DFT results

AgAs2 in Pnnm, No. 58 | DFT (r2SCAN) | density of states within about 0.2 eV of the Fermi level 0.236 states/eV per atom
CaPbHf2O6 in P4/mmm | DFT-PBEsol | lattice constant a 4.082 Å | lattice constant c 8.172 Å | density 8.540 g/cm³ | mean distance to the nearest neighbour 2.201 Å
Ge3Si3N8 in Imm2, No. 44, +2.25% uniaxial strain along [100], other dimensions held | DFT-PBE | uniaxial stress, positive in tension 11.66 GPa
hcp Y | DFT (r2SCAN) (remark: without LO-TO splitting) | top optical phonon 159 cm⁻¹
CoNi3Si8 in Pmmm, No. 47, +1.5% biaxial strain in the (001) plane | PET-OMat-S (machine-learned potential) | energy relative to the unstrained cell 3.730 meV/atom | mean in-plane stress, positive in tension 3.028 GPa
Co3Sn2S2 in R-3m, -3% biaxial strain in the (11-20) plane, other dimensions held | DFT-PBEsol | density of states within about 0.2 eV of the Fermi level 0.505 states/eV per atom | spin polarisation near the Fermi level 20.74 % | largest spin moment on one atom 0.294 μB | energy relative to the unstrained cell 28.53 meV/atom | mean in-plane stress, positive in tension -10.68 GPa [expt.: unstrained Co3Sn2S2 (rhombohedral shandite, R-3m): ordered moment = 0.3 μB (for Co, earlier transport measurements as cited)]
CaFe2ZrO6 in R3, No. 146 | DFT (LDA) | net moment 0.00 μB per atom
TlInPAs in Pmm2, No. 25 | DFT (r2SCAN) | computed band gap 0.00 eV